vdW-DF-cx run on wurtzite Si₀.₅Ge₀.₅ (space group P6₃mc), +1.2% biaxial strain in the (0001) plane finished: elastic strain energy = 3.675 meV/atom, average in-plane stress (tensile positive) = 2.248 GPa
DFT (PBEsol) run on layered hexagonal aluminum nitride (remark: without LO-TO splitting) finished: maximum zone-center phonon frequency (no LO-TO splitting) = 689 cm^-1; vs experiment: AlN (F-43m): highest zone-centre phonon 646 cm⁻¹ (film, infrared spectroscopic ellipsometry)
CHGNet 0.3.0 (machine-learned potential) run on alpha-molybdenum disilicide (space group I4/mmm), +2% biaxial strain in the (110) plane finished: V/N = 13.8 Å^3/atom; vs experiment: unstrained MoSi2 (I4/mmm): volume 13.42 Å³/atom (diffraction)
DFT (PBE) run on AgBi₂ (space group P6/mmm) finished: ΔHf = 0.21 eV per atom
vdW-DF run on VNbAl₆ (space group C2/m), at 8 GPa (remark: doubtful) finished: density of states within about 0.2 eV of the Fermi energy = 0.152 states/eV per atom
MACE-MPA-0 (machine-learned potential) run on Li4CSe6O (space group P31m) (remark: doubtful: it relaxed to a cell whose proportions differ from the given one's by over 8%) finished: V/N = 18.8 Å^3/atom
PET-OMat-S (machine-learned potential) run on LaZn2Pt3 (space group Cmmm), +1.6% uniaxial strain along [010] finished: V/N = 18.6 Å^3/atom
PW91+U run on SrFeCO2 (space group P4/mmm) finished: density of states within about 0.2 eV of the Fermi energy = 0.276 states/eV per atom, spin polarization near EF = 10.15 %, largest single-site spin moment (m_max) = 3.248 μB
DFT-LDA run on zinc(II) oxide (ZnO) (space group F4̄3m) finished: GH = 40.30 GPa, VRH Young's modulus = 111.7 GPa, stiffness matrix element C11 = 188.8 GPa, stiffness matrix element C12 = 150.1 GPa, stiffness matrix element C44 = 65.52 GPa; vs experiment: ZnO (P63mc): shear modulus 44.3 GPa; ZnO (wurtzite, P63mc): Young's modulus 126 GPa (Voigt average from measured single-crystal stiffnesses)
DFT (PBE) run on PbF2 (space group Fm-3m), +3% shear strain between [110] and [001] (remark: without LO-TO splitting) finished: maximum zone-center phonon frequency (no LO-TO splitting) = 239 cm^-1; vs experiment: unstrained PbF2 (Fm-3m): highest zone-centre phonon 257 cm⁻¹ (300 K, Raman scattering)
DFT (PBE) run on NaCl-type cesium iodide, -1.5% biaxial strain in the (001) plane finished: mh* (harmonic average over directions) = 1.125 m0
HSE06 hybrid DFT run on SnSi₅Ge₆ (space group Pm), +3.6% shear strain between [010] and [100] finished: calculated bandgap energy = 0.67 eV
PET-MAD-S 1.6 (machine-learned potential) run on Cu₂ZnZrSe₄ (space group I4̄2m) finished: compression modulus = 66 GPa
PBE+U run on Na₃Ca₂VO₆ (space group Fddd) finished: unit-cell parameter a = 6.578 Å, b = 9.383 Å, c = 19.44 Å
r2SCAN meta-GGA run on Pb3CdTe4 (space group Imma), -2.4% biaxial strain in the (100) plane finished: calculated bandgap energy = 0.21 eV
optB86b-vdW+U run on ordered Mg₀.₅Zn₀.₅O (space group P3̄m1), +2.4% uniaxial strain along [11-20] finished: average electron effective mass = 0.33 m0
DFT (PBEsol) run on gallium orthophosphate (GaPO₄) (space group I4̄) finished: average electron effective mass = 0.57 m0
DFT (PBE) run on α-magnesium metal, at 1 GPa finished: V/N = 22.3 Å^3/atom; vs experiment: Mg (P63/mmc) at ambient pressure: volume 23.24 Å³/atom (diffraction)
DFT (PBE) run on Fe₃Co₃Ga₂ (space group R3̄m) (remark: not the ground state; doubtful) finished: mass density = 8.374 g/cm^3, ⟨dNN⟩ = 2.457 Å, unit-cell parameter a = 4.052 Å, c = 20.24 Å, average of the 14 shortest interatomic distances from the Fe site = 2.664 Å
DFT (PBEsol) run on PtTe2 (space group P-3m1) (remark: doubtful: it includes the strain energy of another functional's geometry) finished: ΔHf = -0.42 eV per atom; vs experiment: formation enthalpy -14 kcal/mol (298 K)
SevenNet-l3i5 (machine-learned potential) run on thortveitite (Sc2Si2O7) (space group C2/m), -3% biaxial strain in the (001) plane finished: V/N = 11.5 Å^3/atom; vs experiment: unstrained Sc2Si2O7 (C2/m): volume 11.47 Å³/atom (diffraction)
DFT (PBEsol) run on ScCu₂InO₄ (space group C2/m), +2% uniaxial strain along [001] finished: elastic strain energy = 2.036 meV/atom, applied uniaxial stress (σ > 0 for tension) = 2.659 GPa
DFT (PBEsol) run on Ni₂GaSb (space group Pmn2₁), +3.6% biaxial strain in the (001) plane finished: density of states within about 0.2 eV of the Fermi energy = 0.342 states/eV per atom, elastic strain energy = 13.27 meV/atom
optB88-vdW run on InAl₂P₂As (space group P3m1) finished: mh* (harmonic average over directions) = 0.246 m0